[PET-OMAD-S (machine-learned potential)] trigonal In₃N₂Sb (P31m): volume per atom = 20.6 Å3/atom
[OFR2] BiNiO3 (R-3c): volume per atom = 10.9 Å3/atom
[PET-OMat-S (machine-learned potential)] tetragonal Ti₂MnIr₂PdIn₂ (P-4m2): volume per atom = 15.8 Å3/atom
[DFT (PBEsol)] tetragonal U₂Cu₂In (P4/mbm) (remark: not the ground state): volume per atom = 19.3 Å3/atom
[WC] WRu2Zn (P4/mmm): volume per atom = 14.1 Å3/atom
[DFT (PBEsol)] cubic CrFe₃Se₄ (P-43m) (remark: doubtful): volume per atom = 19.8 Å3/atom
[r2SCAN+D3(BJ)] skippenite (Bi₂Se₂Te), +3.6% axial strain in the [0001] direction: volume per atom = 31.6 Å3/atom; vs expt.: unstrained Bi2Se2Te (R-3m): volume 29.43 Å³/atom (diffraction)
[r2SCAN meta-GGA] monoclinic ordered Ta₀.₅Nb₀.₅N (Cm), pressurized to 3 GPa: volume per atom = 12.9 Å3/atom